Simulation summary

MnNiTe2 (space group P-3m1), (10-10) surface, 3.5 Å film; DFT (PBEsol); magnetic moment: 0.98 μB/atom
W2RuIrO8 (tungsten ruthenium iridium oxide) (space group Cmm2), neutral point defect Ir_W (site 2 of 2), supercell of 24 atoms; DFT (PBEsol); mean outward shift of the defect site's first shell of neighbours: 0.050 Å; largest shift of a host atom: 0.122 Å
Ta2BP (space group R-3m), neutral Ta vacancy, 28-atom cell; r²SCAN+D3(BJ); density of states within about 0.4 eV of the Fermi level: 0.349 states/eV per atom
CsCl-type RhAl(110) surface, t_film = 4.2 Å; DFT (PBE); density of states within about 0.2 eV of the Fermi level: 0.612 states/eV per atom
NaCl (sodium chloride), neutral point defect V_Na, chlorine-rich, 32 atoms/cell; DFT (PBE); formation energy: 1.22 eV
Cd3SSe2 (space group Cm), point defect As_S (site 1 of 2), 1 in every 6 substituted; DFT (r2SCAN); substitution energy: 2.37 eV
intermetallic SrLi (space group Pm-3m); PBE+D3; density of states within about 0.4 eV of the Fermi level: 0.962 states/eV per atom; Drude plasma energy (mean over directions): 4.616 eV; resistivity times mean free path, ρλ (mean over directions): 12.77 10⁻¹⁶ Ω m²; energy of mixing from Sr and Li in the Im-3m structure: -31.04 meV/atom
In2BrCl (space group Pm); PET-OMAD-S (machine-learned potential); volume: 29.2 Å³/atom
cubic Laves phase CaRh2, neutral point defect Rh_Ca, supercell of 24 atoms; DFT (PBEsol); density of states within about 0.4 eV of the Fermi level: 1.122 states/eV per atom
MgGeTiSnO6 (space group R3); DFT (r2SCAN) (remark: doubtful); electron effective mass: 0.82 m_e
ZrSiC2 (space group P63mc); PET-MAD-S 1.6 (machine-learned potential); volume: 13.4 Å³/atom
intermetallic Ti3Al(0001) surface (space group P63/mmc), t_film = 9.2 Å; hybrid DFT (HSE06); calculated band gap: 0.00 eV [measured: bulk Ti3Al (P63/mmc): band gap = 0 eV (metallic, no gap)]
CoPt2NiSi2 (cobalt platinum nickel silicide) (space group R3m), (11-20) surface plane, t_film = 3.8 Å; DFT (PBEsol); density of states within about 0.2 eV of the Fermi level: 0.785 states/eV per atom
ordered Cd0.75Zn0.25Se (space group P-43m), point defect Au_Zn, 1 in every 4 substituted; revPBE (remark: doubtful: it includes the strain energy of another functional's geometry); substitution energy: 2.15 eV
RbInBr4 (rubidium indium bromide) (space group P21/c), (010) surface plane, t_film = 7.2 Å; DFT (PBEsol); ionization potential: 6.48 eV
ordered In0.25Ga0.75Se0.75S0.25 (space group P3m1), point defect Pb_In, 1 in every 4 substituted; DFT (LDA) (remark: doubtful: it includes the strain energy of another functional's geometry); substitution energy: 1.62 eV
GaAlO3 (gallium aluminum oxide) (space group R3c); DFT (PBE); volume: 9.4 Å³/atom
InLiO (indium lithium oxide) (space group P4/mmm), neutral point defect V_O, biaxial ε∥ = -1.5%, (001) plane in the ordered lattice's basis, cell size 24 atoms, μi at pure-element values; MACE-MPA-0 (machine-learned potential); formation energy: 2.16 eV
Nb5CN4 (space group I4/m); DFT (PBEsol); lowest optical phonon at the zone centre (negative if imaginary): 89.03 cm⁻¹
RhCoAl2 (space group P4/mmm); WC; density of states within about 0.2 eV of the Fermi level: 0.356 states/eV per atom; mean Fermi velocity: 3.618 10⁵ m/s; spin polarisation near the Fermi level: 25.63 %; largest spin moment on one atom: 0.278 μB
Ca2Pb3Sn3 (space group P-4m2); RPBE (remark: doubtful: it includes the strain energy of another functional's geometry); formation energy: -0.31 eV/atom
ordered Ga0.5Al0.5Sb0.5As0.5 (space group Pm); DFT (LDA) (remark: doubtful: it includes the strain energy of another functional's geometry); energy of mixing from GaAlSb2 and GaAlAs2 in the R3m structure: 32.88 meV/atom
Bi2AsSbSe3Te3, sheet; SevenNet-0+D3(BJ) (machine-learned potential); energy of mixing from Bi3SbSe3Te3 and As3SbSe3Te3 as such sheets: 10.87 meV/atom
Al5InP6 (aluminum indium phosphide) (space group P31m); DFT (PBE); electron effective mass: 0.34 m_e
Ga3P2As (space group P3m1), neutral point defect As_P (site 2 of 2), 24-site supercell, all Δμ = 0 relative to the elemental phases; SevenNet-l3i5 (machine-learned potential); formation energy: 0.12 eV
Au2S3 (gold sulfide) (space group Fdd2), (010) surface plane, t_film = 7.2 Å; DFT (PBE); ionization potential: 5.26 eV
InGaS3 (indium gallium sulfide) (space group R3c); DFT (PBEsol) (remark: doubtful); mean distance to the nearest neighbour: 2.433 Å
antifluorite Na2S (space group Fm-3m), (110) surface, 7.0 Å film; HSE06@PBE; calculated smallest direct gap: 3.075 eV
Mn2SbPSe6 (space group R3); MACE-MPA-0 (machine-learned potential) (remark: doubtful: it includes the strain energy of another functional's geometry); formation energy: -0.28 eV/atom
PbGe3Se4, sheet; vdW-DF-cx (remark: doubtful); ionization potential: 4.93 eV
ordered W0.5Mo0.5Se2 (space group P-6m2); GW (G0W0 from LDA) (remark: doubtful); calculated band gap: 1.28 eV [measured: W0.5Mo0.5Se2 (monolayer, P63/mmc): optical gap = 1.57 eV (monolayer, 300 K, photoluminescence)]
CoPdGeSi(001) surface (space group P21), t_film = 4.7 Å; DFT (PBEsol); mean distance to the nearest neighbour: 2.293 Å; distance between the film's outermost nuclei: 3.537 Å; shortest distance between two atoms: 2.237 Å